{"compound": "ordered Sn0.25Ge0.25Si0.5O2", "space_group": "Immm", "method": "DFT (r2SCAN)", "computed direct gap Eg,dir [eV]": 3.419}
{"compound": "CsK2Tl2H5", "space_group": "C2/m", "method": "hybrid DFT (HSE06)", "computed direct gap Eg,dir [eV]": 1.471, "hole effective mass (harmonic mean over directions) [m₀]": 0.713}
{"compound": "ordered Sn0.5Si0.5O2", "space_group": "Cmmm", "method": "DD-RSH-CAM", "computed direct gap Eg,dir [eV]": 5.578}
{"compound": "barium calcium tungsten oxide", "space_group": "I4/m", "method": "hybrid DFT (HSE06)", "computed direct gap Eg,dir [eV]": 4.334, "expt.": "band gap 3.6 eV (powder, diffuse reflectance)"}
{"compound": "CsClF6", "space_group": "R-3", "system": "-1.6% equibiaxial strain in (0001)", "method": "DD-RSH-CAM+SOC", "computed direct gap Eg,dir [eV]": 6.968}
{"compound": "tetragonal silicon(IV) sulfide", "space_group": "I-42d", "system": "+2.25% uniaxial strain parallel to [110]", "method": "HSE12s", "computed direct gap Eg,dir [eV]": 4.478}
{"compound": "LiTaO2", "space_group": "P63/mmc", "method": "HISS", "computed direct gap Eg,dir [eV]": 3.006}
{"compound": "Sr3V2O8", "space_group": "R-3m", "system": "-2.4% biaxial strain in the (0001) plane", "method": "hybrid DFT (HSE06)", "computed direct gap Eg,dir [eV]": 5.474, "expt.": "unstrained Sr3V2O8 (rhombohedral, R-3m): optical gap 3.85 eV (fundamental absorption boundary, optical absorption)"}
{"compound": "Sc4AlN5", "space_group": "Immm", "method": "hybrid DFT (HSE06)", "computed direct gap Eg,dir [eV]": 1.841}
{"compound": "LiAuAs2", "space_group": "C2/m", "method": "hybrid DFT (HSE06)", "computed direct gap Eg,dir [eV]": 1.570}
{"compound": "CaMg3Se4", "space_group": "Cm", "system": "at 1 GPa", "method": "hybrid DFT (HSE06)", "computed direct gap Eg,dir [eV]": 2.682}
{"compound": "MgCd2S2Te", "space_group": "P3m1", "method": "DFT (PBEsol)", "remark": "doubtful: the gap is so narrow that the bands may be crossed or inverted", "computed direct gap Eg,dir [eV]": 0.129}